At the GFN1-xTB (tight binding) level, In3Ga2AlN6 (P3m1, No. 156) shows a mean atomic volume of 15.0 Å3/atom.
According to r2SCAN+rVV10, ordered BiTe0.5Se0.5 (P3m1, No. 156) has a mean atomic volume of 32.4 Å3/atom.
At the GFN1-xTB (tight binding) level, ST12 germanium shows a mean atomic volume of 22.4 Å3/atom. As measured, Ge (P43212) has a volume of 20.45 Å³/atom (diffraction).
At the rev-vdW-DF2 level, ordered Ge0.5Si1.5C3 (R3m, No. 160) (at 0.5 GPa) shows a mean atomic volume of 10.1 Å3/atom.
According to GGA-PBE, BaCaF2Cl2 (R-3m, No. 166) has a mean atomic volume of 24.8 Å3/atom.
At the MACE-MPA-0 (machine-learned potential) level, ordered W0.5Mo0.5N (P-6m2, No. 187) shows a mean atomic volume of 10.2 Å3/atom.
At the GFN1-xTB (tight binding) level, zinc blende boron nitride (+2% biaxial strain in the (001) plane) shows a mean atomic volume of 6.1 Å3/atom. In the lab, unstrained BN (F-43m) shows a volume of 5.91 Å³/atom (diffraction).
At the PET-OMat-S (machine-learned potential) level, NbZrCrN3 (I4mm, No. 107) (-1% biaxial strain in the (001) plane) shows a mean atomic volume of 10.8 Å3/atom.
At the rigid-ion Morse (force field) level, Mg3Zn2O5 (I4/mmm) shows a mean atomic volume of 9.3 Å3/atom.
According to r²SCAN, Sr2HfGeO6 (Fm-3m, No. 225) has a mean atomic volume of 12.3 Å3/atom.
At the r2SCAN+rVV10 level, LaSH (P4/nmm, No. 129) shows a mean atomic volume of 18.0 Å3/atom.
According to SevenNet-0 (machine-learned potential), Cd2SnSiN4 (Pc, No. 7) has a mean atomic volume of 14.2 Å3/atom.
At the PET-MAD-S 1.6 (machine-learned potential) level, InGa2Sb3 (Imm2, No. 44) (-2% biaxial strain in the (001) plane) shows a mean atomic volume of 30.2 Å3/atom.
According to AM05, bcc chromium has a mean atomic volume of 11.1 Å3/atom. When it is measured, the volume is 11.99 Å³/atom (diffraction).
At the PET-OMAD-S (machine-learned potential) level, ordered Na0.5Li0.5S (P6_3/mmc, No. 194) (-1.6% uniaxial strain along [1-100]) shows a mean atomic volume of 18.9 Å3/atom.
At the GGA-PBEsol level, In2GaAl2N5 (R3m) (-2.4% biaxial strain in the (0001) plane) shows a mean atomic volume of 12.1 Å3/atom.
At the revTPSS level, zinc blende indium antimonide (+3% biaxial strain in the (001) plane) shows a mean atomic volume of 35.9 Å3/atom. Experimentally, unstrained InSb (F-43m) has a volume of 33.85 Å³/atom (diffraction).
At the PET-OMat-S (machine-learned potential) level, Pb3CdSeTe3 (Pmmm) (-2.4% uniaxial strain along [010]) shows a mean atomic volume of 31.8 Å3/atom.
According to GGA-PBE, ordered Al0.5Ga1.5O3 (R3, No. 146) (-2% biaxial strain in the (0001) plane) has a mean atomic volume of 9.5 Å3/atom.
At the PET-OMat-S (machine-learned potential) level, DyRuSi (Pnma, No. 62) shows a mean atomic volume of 17.9 Å3/atom.
According to GGA-PBE, Heusler MnCo2Si (Fm-3m, No. 225) has a mean atomic volume of 11.1 Å3/atom. In experiments on it, the volume is 11.09 Å³/atom (diffraction).
According to PET-MAD-S 1.6 (machine-learned potential), L12 ScAl3 (Pm-3m) (at 4 GPa) has a mean atomic volume of 16.5 Å3/atom.
At the r²SCAN level, PtPd3Si4 (Pm, No. 6) shows a mean atomic volume of 14.9 Å3/atom.
At the DFT-LDA level, VTaC2 (P4/mmm) shows a mean atomic volume of 9.9 Å3/atom.
At the MACE-MPA-0 (machine-learned potential) level, Sr2ZrRuO6 (C2/m, No. 12) (+1% uniaxial strain along [100]) shows a mean atomic volume of 13.5 Å3/atom.
According to DFT-LDA, In4PAs2Sb (Pm, No. 6) (-2% uniaxial strain along [010]) has a mean atomic volume of 28.0 Å3/atom.
According to DFT-LDA, TaOS (Pmn2_1, No. 31) has a mean atomic volume of 14.9 Å3/atom.
At the GGA-PBEsol level, silica (SiO2) (Ima2, No. 46) (at 4 GPa) shows a mean atomic volume of 16.0 Å3/atom. As measured, SiO2 (P3221) at ambient pressure has a volume of 12.57 Å³/atom (diffraction).
At the PET-OMat-S+D3(BJ) (machine-learned potential) level, ordered GaTe0.5Se0.5 (R3m, No. 160) shows a mean atomic volume of 27.0 Å3/atom.
At the PET-MAD-S 1.6 (machine-learned potential) level, CoNiSi2 (Pmn2_1, No. 31) (+2% biaxial strain in the (001) plane) shows a mean atomic volume of 11.9 Å3/atom.
According to GGA-PBE, Zn3Ge2 (P4/mbm, No. 127) (at 16 GPa) has a mean atomic volume of 15.2 Å3/atom.
At the GGA-PBE level, Cd3In2GeO8 (Cm, No. 8) (+0.75% biaxial strain in the (001) plane) shows a mean atomic volume of 14.1 Å3/atom.